- tetragonal GaBAs2 [P-4m2], on the lattice of AlBAs2: PET-OMAD-S (machine-learned potential) elastic constant C44 66.17 GPa, Poisson's ratio (Hill average) 0.238, longitudinal speed of sound in a polycrystal 5.493 km/s, transverse speed of sound in a polycrystal 3.222 km/s, elastic Debye temperature 405.5 K
- monoclinic Ga4Al3As7 [Cm], Cm order with 43% unlike pairs: GFN1-xTB (tight binding) volume 23.0 Å³ per atom
- rhombohedral CrTiSiN [R3m], -1% biaxial strain in the (0001) plane: PBEsol net moment 0.15 μB per atom
- TiVI6 [P-31m], +0.5% uniaxial strain along [0001]: PBE+D3(BJ) density of states within about 0.2 eV of the Fermi level 0.540 states/eV per atom, spin polarisation near the Fermi level 53.63 %, largest spin moment on one atom 2.138 μB, energy relative to the unstrained cell 0.106 meV/atom, uniaxial stress, positive in tension 0.241 GPa
- tetragonal Pd2BC2 [I4/mmm]: PBE density 7.088 g/cm³, mean distance to the nearest neighbour 1.741 Å, lattice constant a 2.897 Å, lattice constant c 13.82 Å, mean distance from the Pd site to its 5 nearest neighbours 2.300 Å
- W2Mo2SeTe7 [Pm]: HSE06@PBE calculated band gap 1.15 eV
- ordered Mg0.5Cd0.5Cl2, two-dimensional structure, on the lattice of MgZnCl4: PBEsol electron affinity 3.62 eV
- orthorhombic FeCo3 [Pmm2], -1% biaxial strain in the (010) plane: PBE volume 11.0 Å³ per atom
- orthorhombic ordered Hf0.5Ti0.5O2 [P21212]: PET-OMat-S (machine-learned potential) volume 11.5 Å³ per atom
- monoclinic Lu2CoGe2 [C2/m]: PBE lattice constant a 10.19 Å, lattice constant b 4.141 Å, lattice constant c 9.989 Å, β of the conventional cell 117.3 °
- MgAg2SnSe4 [C2/m]: PET-OMAD-S (machine-learned potential) volume 21.2 Å³ per atom
- rock-salt indium nitride: r2SCAN Poisson's ratio (Hill average) 0.254, longitudinal speed of sound in a polycrystal 6.266 km/s, transverse speed of sound in a polycrystal 3.599 km/s, elastic Debye temperature 510.5 K [experimental value: InN (P63mc): Debye temperature 660 K (calorimetric, fit over narrow temperature range, heat capacity Debye fit)]
- rhombohedral ScGaO3 [R3c]: PET-OMAD-S (machine-learned potential) lowest optical phonon at the zone centre (negative if imaginary) 166.5 cm⁻¹
- FeSi-type ruthenium monosilicide: PET-MAD-S 1.6+D3(BJ) (machine-learned potential) volume 12.8 Å³ per atom
- rhombohedral AlInO3 [R-3c], +2% biaxial strain in the (0001) plane, other dimensions held: PBE energy relative to the unstrained cell 12.09 meV/atom, mean in-plane stress, positive in tension 9.445 GPa
- 2H-CuInO2 [P63/mmc]: HSEsol calculated smallest direct gap 2.612 eV
- HfGeO4 [I41/a], -0.5% uniaxial strain along [100]: PBE volume 10.5 Å³ per atom [experimental value: unstrained HfGeO4 (I41/a): volume 10.34 Å³/atom (diffraction)]
- monoclinic PtPd2NiGe4 [Pm]: PBE volume 16.0 Å³ per atom
- antifluorite magnesium plumbide: r2SCAN lowest optical phonon at the zone centre (negative if imaginary) 174.6 cm⁻¹
- GeSi2O6 [C222], +3% biaxial strain in the (001) plane, other dimensions held: MACE-MPA-0+D3(BJ) (machine-learned potential) energy relative to the unstrained cell 19.97 meV/atom, mean in-plane stress, positive in tension 6.955 GPa
- orthorhombic Na6Cl5I [Cmmm], +0.5% biaxial strain in the (001) plane: PBEsol calculated band gap 4.44 eV
- tetragonal Pb3Zr2O7 [I4/mmm], at 3 GPa: r2SCAN change in volume -1.929 %
- monoclinic Ba2BiTaO6: SevenNet-l3i5 (machine-learned potential) volume 16.2 Å³ per atom
- tetragonal lithium thiophosphate [I-42m]: PBE lattice constant a 5.598 Å, lattice constant c 10.23 Å, density 1.865 g/cm³, mean distance to the nearest neighbour 2.219 Å
- orthorhombic Ag3Co [Imm2], on the lattice of Ru3Co: revTPSS net moment 0.36 μB per atom
- NaCl-type sodium iodide, -3% uniaxial strain along [111]: PBEsol mean electron mass 0.26 electron masses
- trigonal ordered WSe0.25Te1.75 [P3m1], -3% uniaxial strain along [1-100]: rev-vdW-DF2 mean transverse strain 0.591 %
- In2AsSb [P-4m2]: PBEsol lowest optical phonon at the zone centre (negative if imaginary) 41.42 cm⁻¹
- monoclinic Ag2PbSnS4 [C2/m]: SCAN calculated band gap 0.00 eV
- CaLi9Co2 [P6/mmm]: LDA density of states within about 0.4 eV of the Fermi level 0.807 states/eV per atom, spin polarisation near the Fermi level -39.04 %, largest spin moment on one atom 1.125 μB
- tetragonal CrZrHfN3 [I4mm], on the lattice of CrTiHfN3: WC net moment 0.34 μB per atom
- willemite-II silicon nitride, +1% biaxial strain in the (111) plane, other dimensions held: PBE calculated band gap 3.88 eV [experimental value: unstrained Si3N4 (amorphous): band gap 5.0 eV (stoichiometric)]